Calculated properties

Calculations on cobalt gold indium antimonide (CoAuInSb) in P2/m, monoclinic (ordering with Pm symmetry, 67% of pairs unlike) with PBEsol+DMFT yield a maximum dynamically screened moment of a d shell in the paramagnetic state of 0.255 μ_B, a largest equal-time local magnetic moment of any d shell of 1.428 μ_B and a quasiparticle mass enhancement factor m*/mb of 1.403.

Calculations on Ca3AsBrCl2 in P4/mmm (on the lattice of Ca3PBrCl2) with BEEF-vdW yield a theoretical band gap of 1.8 eV.

Calculations on C4H4Cl2HgN2O in P21/c, monoclinic (at a pressure of 4.5 GPa) with HSE06+D3 yield a theoretical band gap of 3.7 eV.

With EAM (force field), we obtain for Ti2PtAl3 in Cmmm (remark: doubtful: it relaxed to a cell whose proportions differ from the given one's by over 8%) a K0 of 108 GPa.

With DD-r2SCANH, we obtain for scandium oxide in Pbca, orthorhombic ((100)-plane biaxial strain: +1.2%) a theoretical band gap of 6.6 eV. Measurements on unstrained Sc2O3 (Ia-3) find a band gap of 6.3 eV.

With r2SCAN+D3(BJ), we obtain for C14H4S12 in P-1, triclinic ((010)-plane biaxial strain: +2.4%) a mh* (harmonic average over directions) of 1.841 m₀, a ΔE vs. the undeformed cell of 2.279 meV/atom and a mean in-plane stress σ∥ (positive = tensile) of 0.730 GPa.

With SCAN+rVV10, we obtain for zirconium mercury antimonide (ZrHg2Sb) in I-4m2, tetragonal a D(E) averaged from about 0.2 eV below to about 0.2 eV above EF of 0.470 states/eV per atom and an average vF of 4.850 10⁵ m/s.

Calculations on intermetallic Ag3CuIn2 in Amm2, orthorhombic with LDA yield a D(E) averaged from about 0.2 eV below to about 0.2 eV above EF of 0.266 states/eV per atom.

With GGA-PBEsol, we obtain for intermetallic V3Co2 in P4/mmm, tetragonal a net magnetization of 0.6 μ_B/atom.

With HSE06+D3, we obtain for AgNCO in Cmcm, orthorhombic (at a pressure of 8 GPa) a theoretical band gap of 2.8 eV.

With GGA-PBEsol, we obtain for Co6Ga2Al in C2/m a formation energy from the elements of -0.1 eV/atom.

Calculations on intermetallic TaNi4Al5 in P4/mmm, tetragonal ((001)-plane biaxial strain: +0.5%) with GGA-PBEsol yield a D(E) averaged from about 0.2 eV below to about 0.2 eV above EF of 0.400 states/eV per atom, a ΔE vs. the undeformed cell of 0.205 meV/atom and a mean in-plane stress σ∥ (positive = tensile) of 0.935 GPa.

With HSE06+D3, we obtain for C8H4N2Se2 in P21/c (at 0.5 GPa) a distance from nitrogen to the furthest atom in its first coordination sphere of 1.382 Å and a relative volume change of -4.213 %.

Calculations on intermetallic Ni2AuIn2 in P3m1, trigonal (at a pressure of 4 GPa) with LDA yield a D(E) averaged from about 0.2 eV below to about 0.2 eV above EF of 0.503 states/eV per atom.

With AM05, we obtain for LaTaN2O in Fmmm, orthorhombic a theoretical band gap of 0.6 eV. In the lab, LaTaN2O (phase not stated) shows an optical gap of 2.0 eV (powder, diffuse reflectance onset).

With MACE-MPA-0 (machine-learned potential), we obtain for TiTaCr in Imma a K0 of 167 GPa.

Calculations on In5NSb4 in Cmmm, orthorhombic with PET-OMAD-S (machine-learned potential) yield a formation energy from the elements of 0.2 eV/atom.

Calculations on α′-gallium(III) sulfide in Cc, monoclinic with r²SCAN yield a theoretical direct gap Eg,dir of 2.333 eV. Measurements on it find a band gap of 2.8 eV.

With GGA-PBEsol, we obtain for HgMg4Te5 in R3m a theoretical direct gap Eg,dir of 0.755 eV.

Calculations on BaCuTiH6 in F-43m (+0.5% uniaxial strain along [111]) with GGA-PBEsol yield a cell volume per atom of 12 A^3/atom.

Calculations on VAu5As in P4/mmm with GGA-PBEsol (remark: not the ground state) yield a min. optical phonon freq. at Γ (imag. as negative) of 54.17 cm-1.

With GGA-PBEsol, we obtain for HgVC4N4S4 in I-4 a theoretical band gap of 0.0 eV.

Calculations on C6H22F4N2Sn in P-1 with r2SCAN+D3(BJ) (remark: doubtful) yield a mh* (harmonic average over directions) of 6.117 m₀.

With r²SCAN, we obtain for Ag8Al3Ga3 in Pm (Pm order with 58% unlike pairs) a density ρ of 8.133 g/cm³, a mean nearest-neighbour distance of 2.776 Å, an a of 5.063 Å, a unit-cell parameter b of 2.951 Å, a c of 15.84 Å and an interaxial angle β in the conventional cell of 95.85 °.

With GGA-PBEsol, we obtain for NbAu6Ag in C2/m (-3.6% uniaxial strain along [001]) a theoretical band gap of 0.0 eV.

With TASK, we obtain for Ga4BPAs4 in Imm2 a mh* (harmonic average over directions) of 0.177 m₀.

Calculations on intermetallic NaGaBi in C2/m, monoclinic (applied [100]–[010] shear of +3.6%) with PET-OMat-S (machine-learned potential) (remark: doubtful: it relaxed to a cell whose proportions differ from the given one's by over 8%) yield a ΔE vs. the undeformed cell of 0.779 meV/atom and a tangential stress of 0.238 GPa.

With r²SCAN, we obtain for intermetallic Mn7Fe in Fm-3m, cubic a D(E) averaged from about 0.2 eV below to about 0.2 eV above EF of 1.318 states/eV per atom, a Voigt–Reuss–Hill shear modulus of 153.5 GPa, an E_VRH of 392.0 GPa, an elastic stiffness c11 of 421.5 GPa, an elastic stiffness c12 of 228.3 GPa and an elastic stiffness c44 of 209.4 GPa.

With BLYP, we obtain for lanthanum copper fluoride (LaCuF6) in R-3m, rhombohedral a net magnetization of 0.0 μ_B/atom.

With GGA-PBEsol, we obtain for NbSiC2 in R3m, rhombohedral a cell volume per atom of 12 A^3/atom.

Calculations on delta-niobium nitride with LAK yield a cell volume per atom of 11 A^3/atom. When NbN (Fm-3m) is measured, the volume is 10.50 Å³/atom (diffraction).

With GGA-PBEsol, we obtain for barium bismuth hydride (Ba2BiH) in P4/nmm, tetragonal a min. optical phonon freq. at Γ (imag. as negative) of 37.65 cm-1.